Calculated properties

## AlHfGeN (P-6m2), at 1.5 GPa
LDA results
volume per atom: 17 A^3/atom

## LiRuIn2 (Fm-3m)
GGA-PBE results
volume per atom: 17 A^3/atom
expt.: volume 16.69 Å³/atom (diffraction)

## IrNi3Ge2Si2 (Pm), +1% biaxial strain in the (001) plane
revPBE results
volume per atom: 14 A^3/atom

## t-selenium, pressure: 6 GPa
PBE+D3(BJ) results
volume per atom: 21 A^3/atom
expt.: Se (P3221) at ambient pressure: volume 27.10 Å³/atom (diffraction)

## germanium-I
r2SCAN+rVV10 results
volume per atom: 23 A^3/atom
expt.: volume 22.63 Å³/atom (298 K, diffraction)

## In$_{3}$GaN$_{4}$ (Cm, no. 8)
GFN1-xTB (tight binding) results
volume per atom: 16 A^3/atom

## ScNbSe$_{4}$ (P$\bar{6}$m2, no. 187), (0001)-plane biaxial strain: +2.4%
PBE+D3(BJ) results
volume per atom: 23 A^3/atom

## Pb$_{2}$ZrTaO$_{6}$ (P4/mmm, no. 123), (001)-plane biaxial strain: -0.75%
GGA-PBEsol results
volume per atom: 14 A^3/atom

## TlBiS2 (R-3m)
BLYP results
volume per atom: 30 A^3/atom
expt.: volume 26.59 Å³/atom (295 K, diffraction)

## Zn$_{3}$HgSTe$_{3}$ (Pmm2, no. 25)
GGA-PBEsol results
volume per atom: 27 A^3/atom

## HfZrTi2O8 (Cm)
GGA-PBE results
remark: doubtful: the cell may not be fully relaxed
volume per atom: 13 A^3/atom

## α-quartz germanium dioxide (P3$_{2}$21, no. 154), pressure: 3 GPa
PET-OMat-S (machine-learned potential) results
volume per atom: 13 A^3/atom
expt.: GeO2 (P3221) at ambient pressure: volume 13.53 Å³/atom (diffraction)

## TlAlSSe (R3m), +1.5% biaxial strain in the (0001) plane
GGA-PBEsol results
volume per atom: 22 A^3/atom

## SrFeGe (Cmcm, no. 63)
GGA-PBE results
volume per atom: 24 A^3/atom

## Eu$_{2}$Sc$_{2}$O$_{5}$ (Ima2, no. 46)
PBE+U results
volume per atom: 15 A^3/atom

## FePtB (Cm)
GGA-PBE results
volume per atom: 11 A^3/atom

## SnSiGe$_{2}$ (P3m1, no. 156), P3m1 chemical order, 33% hetero-pairs
SevenNet-0 (machine-learned potential) results
volume per atom: 26 A^3/atom

## HfWO$_{5}$ (Pm, no. 6), (001)-plane biaxial strain: -1%
GGA-PBE results
volume per atom: 14 A^3/atom

## Al6P5As (P-4m2), at 2 GPa
GGA-PBEsol results
volume per atom: 20 A^3/atom

## NaCsGeBr$_{6}$ (F$\bar{4}$3m, no. 216)
GGA-PBEsol results
volume per atom: 35 A^3/atom

## In$_{4}$GaAl$_{2}$Sb$_{7}$ (R3m, no. 160)
GGA-PBE results
volume per atom: 34 A^3/atom

## WMo$_{3}$S$_{6}$Se$_{2}$ (P3m1, no. 156), (0001)-plane biaxial strain: +1%
PBE+D3(BJ) results
volume per atom: 18 A^3/atom

## CdZn2S3 (Imm2), +0.5% biaxial strain in the (100) plane
PET-OMat-S+D3(BJ) (machine-learned potential) results
volume per atom: 21 A^3/atom

## SnGe3O8 (Immm), -2.4% uniaxial strain along [010]
PET-OMAD-S (machine-learned potential) results
volume per atom: 10 A^3/atom